First-principles data

Rb$_2$GeS$_3$ [C2/m, no. 12] by HSE06 hybrid DFT -> calculated band gap 3.39 eV
TaRuTe$_4$ [C2/m, no. 12] by r2SCAN meta-GGA -> bulk modulus 26 GPa
ordered NaHf$_{0.75}$Ti$_{2.25}$N$_4$(001) surface [Pm, no. 6] by r2SCAN meta-GGA -> surface energy 1.06 J/m2
LaTaO$_4$ [Pna2$_1$, no. 33] by HSEsol -> static permittivity 39.5; vs experimental value: LaTaO4 (monoclinic P21/c): static permittivity = 21.2 (ceramic, 300 K, infrared reflectivity fit)
Bi$_2$O$_3$ [P2$_1$2$_1$2, no. 18] by r2SCANh -> net moment 0.00 μB/atom
Ge$_5$Nb$_{12}$SiTe$_{24}$ [P$\bar{1}$, no. 2] by r2SCAN+rVV10 -> density 6.82 g/cm³, energy above competing phases 3 meV/atom, cohesive energy 4.51 eV/atom
rhombohedral GeSe [R3m, no. 160] by GGA-PBEsol -> calculated band gap 0.28 eV; vs experimental value: GeSe (Pnma): band gap = 1.0 eV (single crystal, optical absorption)
CsPt$_2$Ge$_2$(010) surface [Fmmm, no. 69] by r2SCAN meta-GGA -> work function 0.91 eV